Simulation summary

1. HfGeO4 (space group Cmmm, orthorhombic), (001) in-plane biaxial strain of +3%, no out-of-plane cell relaxation: GW (G0W0 from r2SCAN) computed Eg 3.39 eV
2. Al5N2P3 (space group R3m, rhombohedral): HSE computed Eg 0.75 eV
3. HfIrCu (space group Cmcm, orthorhombic), (010) biaxial strain, ε = -0.8%: GGA-PBEsol computed Eg 0.00 eV
4. CaRu2GeAs (space group I4mm), on the lattice of SrRu2GeAs: HISS computed Eg 0.00 eV
5. BaGeO (space group R-3m, rhombohedral), in the BaGeF lattice: HSE computed Eg 0.00 eV
6. CdI2-type GeI2 (space group P-3m1, trigonal): HISS computed Eg 2.86 eV [measured: band gap 2.59 eV (optical measurement)]
7. Zn4IrCu (space group I4/mmm): BEEF-vdW computed Eg 0.00 eV
8. MoN2 (space group P63/mmc), +2.4% uniaxial strain along [11-20]: HSE computed Eg 1.44 eV
9. ScTiW4 (space group F-43m): r2SCAN+rVV10 computed Eg 0.00 eV
10. Ti2W3CN4 (space group P3m1, trigonal): LDA (VWN) computed Eg 0.00 eV
11. Rb2CaCl4 (space group I4/mmm, tetragonal): HSE computed Eg 6.19 eV
12. Cu3AsTe2Se2 (space group C2, monoclinic): HSEsol+SOC computed Eg 0.00 eV
13. Fr2MoCuI6 (space group Fm-3m), at 0.5 GPa: r2SCAN+rVV10 (remark: not the ground state) computed Eg 0.64 eV
14. KLa2NbO6 (space group C2/m), +2% biaxial strain in the (001) plane, other dimensions held: HSEsol computed Eg 5.23 eV
15. Zr4SnC2As (space group P-6m2, hexagonal): GGA-PBEsol computed Eg 0.00 eV
16. AgCuAl2Te4 (space group I-4, tetragonal), (100) biaxial strain, ε = +3%: evGW0@r2SCAN computed Eg 1.87 eV